First-principles data

FeCoPt2 in Pmm2; PBEsol; net magnetic moment μ: 1.33 Bohr magnetons per atom
ordered Ta2Mo0.5W0.5Fe in P4/mmm, (1,1) superlattice; r2SCAN; net magnetic moment μ: 0.24 Bohr magnetons per atom
U2BiSbTe2 in P-4m2, (1,1) superlattice; PBEsol; net magnetic moment μ: 0.88 Bohr magnetons per atom
Co2PtPdCuSi in Pmm2, (1,1) superlattice; LDA; net magnetic moment μ: 0.42 Bohr magnetons per atom
MnCu5 in Amm2; PBEsol (remark: not the ground state); net magnetic moment μ: 0.61 Bohr magnetons per atom
TaRuCoAl in F-43m; SOGGA; net magnetic moment μ: 0.24 Bohr magnetons per atom
EuAgAs in P63/mmc; r2SCAN; net magnetic moment μ: 2.33 Bohr magnetons per atom; vs lab value: saturation moment per atom 2.25 μB (single crystal, in a saturating field, along c, 2 K, dc magnetization at 9 T)
MnFeCo2Ge2 in P21/c, 2 + 2 superlattice; PBEsol; net magnetic moment μ: 1.00 Bohr magnetons per atom
CrFePt6 in Pmma, 2 + 2 superlattice; WC; net magnetic moment μ: 0.90 Bohr magnetons per atom
TaCo4Cu in F-43m; LDA; net magnetic moment μ: 0.44 Bohr magnetons per atom
Heusler TiCo2Sn; PBEsol; net magnetic moment μ: 0.50 Bohr magnetons per atom; vs lab value: saturation moment per atom 0.4925 μB (L2_1 Heusler, 5 K, SQUID magnetometry)
ordered Mg2Zn1.5Cd1.5Co in R-3m, (1,1) superlattice; PBEsol; net magnetic moment μ: 0.09 Bohr magnetons per atom
V4W2MnFe in Pmm2; r2SCAN (remark: doubtful: the cells may be in different spin or electronic states, so their differences needn't come from the stated change); net magnetic moment μ: 0.10 Bohr magnetons per atom
RbGdSeS in P2/m; r2SCAN; net magnetic moment μ: 1.75 Bohr magnetons per atom
Rb2TiCl5 in P4/mmm; HSE06; net magnetic moment μ: 0.12 Bohr magnetons per atom
L10 CoNi, (1,1) superlattice; LDA (VWN); net magnetic moment μ: 1.12 Bohr magnetons per atom; vs lab value: Co0.5Ni0.5 (alloy, fcc, Fm-3m): saturation moment per atom 1.173 μB (298 K)
FeCoRuGe in P3m1, (3,3) superlattice; r2SCAN; net magnetic moment μ: 1.26 Bohr magnetons per atom; vs lab value: FeCoRuGe (F-43m): saturation moment per atom 1.25 μB (5 K, isothermal magnetisation)
Fe2Co2Ni3Pd3 in Pm, (1,1) superlattice; TM; net magnetic moment μ: 1.23 Bohr magnetons per atom
Ir4Co3Ni3 in P4/mmm, (1,1) superlattice; rev-vdW-DF2+SOC (remark: doubtful); net magnetic moment μ: 0.44 Bohr magnetons per atom
ScHfRuCo in P4mm; r2SCAN; net magnetic moment μ: 0.10 Bohr magnetons per atom
U2SOTe2 in P-4m2, (1,1) superlattice; LDA; net magnetic moment μ: 0.66 Bohr magnetons per atom
CaCoAuSiGe in Imm2, (1,1) superlattice; HSE06; net magnetic moment μ: 0.39 Bohr magnetons per atom
FeNiPd3Au in Pmmm, (1,1) superlattice; PBEsol; net magnetic moment μ: 0.78 Bohr magnetons per atom
Mn2FeGa in P4/mmm; r²SCAN+SOC; net magnetic moment μ: 1.81 Bohr magnetons per atom; vs lab value: Mn2FeGa (tetragonal Heusler (D0_22-type), I4/mmm): saturation moment per atom 0.1775 μB (5 K, magnetometry)